{"formula": "WTiO₄", "sg": "P-42₁m, No. 113", "xc": "PBEsol", "cell volume per atom [A^3/atom]": 10.8}
{"formula": "CsPbI₃ (caesium lead iodide)", "sg": "I4/mcm, No. 140", "case": "ε_[100] = +2.4%, uniaxial", "xc": "SevenNet-l3i5 (machine-learned potential)", "cell volume per atom [A^3/atom]": 51.1, "observed": "unstrained CsPbI3 (Pnma): volume 44.51 Å³/atom (295 K, diffraction)"}
{"formula": "Mo4SSe7", "sg": "Pm", "xc": "GFN1-xTB (tight binding)", "remark": "doubtful: it relaxed to a cell whose proportions differ from the given one's by over 8%", "cell volume per atom [A^3/atom]": 20.0}
{"formula": "In3GaSe2S2", "sg": "P3m1", "case": "-1.5% biaxial strain in the (0001) plane", "xc": "PBE+D3(BJ)", "cell volume per atom [A^3/atom]": 25.9}
{"formula": "WSnS₄", "sg": "P-6m2, No. 187", "xc": "rev-vdW-DF2", "cell volume per atom [A^3/atom]": 20.3}
{"formula": "ordered Na₀.₂₅Li₁.₇₅O", "sg": "Cm, No. 8", "case": "ε_biax = -0.5% in the (010) plane", "xc": "PBE", "cell volume per atom [A^3/atom]": 9.4}
{"formula": "PdCd₃", "sg": "Pm-3m, No. 221", "xc": "PBE", "cell volume per atom [A^3/atom]": 19.1}
{"formula": "Ga₂InAlP₄", "sg": "P3m1, No. 156", "xc": "PBE+D3", "cell volume per atom [A^3/atom]": 22.1}
{"formula": "Cu₅In₄Sn", "sg": "Cm, No. 8", "xc": "r2SCAN", "cell volume per atom [A^3/atom]": 18.0}
{"formula": "Ag₂AuSn", "sg": "P3m1, No. 156", "case": "ε_biax = +1.5% in the (0001) plane", "xc": "vdW-DF-cx", "cell volume per atom [A^3/atom]": 19.5}
{"formula": "Mn2NiGaN", "sg": "P4/mmm", "xc": "BLYP", "remark": "doubtful", "cell volume per atom [A^3/atom]": 11.7}
{"formula": "CaBe₂CS", "sg": "P3m1, No. 156", "case": "ε_biax = +1.2% in the (0001) plane", "xc": "PBE", "cell volume per atom [A^3/atom]": 13.2}
{"formula": "WSe3", "sg": "Pm-3m", "xc": "PBEsol", "cell volume per atom [A^3/atom]": 29.2}
{"formula": "ordered Ta₂.₅Nb₀.₅Sb", "sg": "P-4m2, No. 115", "xc": "LAK", "cell volume per atom [A^3/atom]": 19.1}
{"formula": "SiO₂ (silicon dioxide)", "sg": "C222₁, No. 20", "xc": "LDA", "cell volume per atom [A^3/atom]": 14.8, "observed": "volume 15.08 Å³/atom (diffraction)"}
{"formula": "WMoS2Te2", "sg": "P-6m2", "xc": "rev-vdW-DF2", "cell volume per atom [A^3/atom]": 21.8}
{"formula": "PbSrTi₂O₆", "sg": "P4mm, No. 99", "case": "ε_[110] = +1.5%, uniaxial", "xc": "rVV10", "cell volume per atom [A^3/atom]": 12.6}
{"formula": "Ba₃ZrTi₂O₉", "sg": "P4/mmm, No. 123", "xc": "PBE", "cell volume per atom [A^3/atom]": 14.0}
{"formula": "LuFe3B4O12", "sg": "R32", "xc": "PBE+U", "cell volume per atom [A^3/atom]": 10.1}
{"formula": "ordered Ge₀.₁₂₅Si₀.₈₇₅", "sg": "R3m, No. 160", "case": "ε_biax = -1.5% in the (0001) plane", "xc": "GFN1-xTB (tight binding)", "cell volume per atom [A^3/atom]": 21.8}
{"formula": "Mg₅ZnO₆", "sg": "C2/m, No. 12", "xc": "PBEsol", "cell volume per atom [A^3/atom]": 9.4}
{"formula": "InAu₃O₂", "sg": "Pmma, No. 51", "xc": "PBEsol", "cell volume per atom [A^3/atom]": 18.6}
{"formula": "In₃GaTeSe₃", "sg": "Cm, No. 8", "case": "ε_[001] = -1%, uniaxial", "xc": "LDA", "cell volume per atom [A^3/atom]": 28.6}
{"formula": "PdTe2", "sg": "P-3m1", "case": "at 6 GPa", "xc": "rVV10", "cell volume per atom [A^3/atom]": 24.1, "observed": "PdTe2 (P-3m1) at ambient pressure: volume 23.90 Å³/atom (113 K, diffraction)"}
{"formula": "ZrMo₂O₈ (zirconium(IV) molybdate)", "sg": "C2/c, No. 15", "xc": "SevenNet-0 (machine-learned potential)", "cell volume per atom [A^3/atom]": 13.7, "observed": "volume 13.00 Å³/atom (diffraction)"}
{"formula": "Cu₂InGaO₄", "sg": "P-3m1, No. 164", "case": "ε_biax = +2.4% in the (10-10) plane", "xc": "PBE+D3(BJ)", "cell volume per atom [A^3/atom]": 13.0}
{"formula": "AgBr", "sg": "F-43m", "case": "+1.5% biaxial strain in the (001) plane", "xc": "r2SCAN", "cell volume per atom [A^3/atom]": 30.4, "observed": "unstrained AgBr (Fm-3m): volume 24.07 Å³/atom (diffraction)"}
{"formula": "Zn₆SeS₂Te₃", "sg": "P31m, No. 157", "case": "ε_biax = +0.8% in the (0001) plane", "xc": "PBEsol", "cell volume per atom [A^3/atom]": 24.2}
{"formula": "Mo₄FeCoB₄", "sg": "P4/m, No. 83", "case": "ε_biax = +2% in the (110) plane", "xc": "PBE", "cell volume per atom [A^3/atom]": 10.7}
{"formula": "A15 Cr₃Pt", "case": "optimized from Pm-3n", "xc": "SevenNet-l3i5 (machine-learned potential)", "cell volume per atom [A^3/atom]": 12.8, "observed": "volume 13.08 Å³/atom (diffraction)"}
{"formula": "Ga₂O₃ (gallia)", "sg": "Ia-3, No. 206", "xc": "PBEsol", "cell volume per atom [A^3/atom]": 10.0, "observed": "Ga2O3 (C2/m): volume 10.44 Å³/atom (273 K, diffraction)"}
{"formula": "Ba₂HgO₃", "sg": "C2/c, No. 15", "xc": "MACE-MPA-0 (machine-learned potential)", "cell volume per atom [A^3/atom]": 20.9}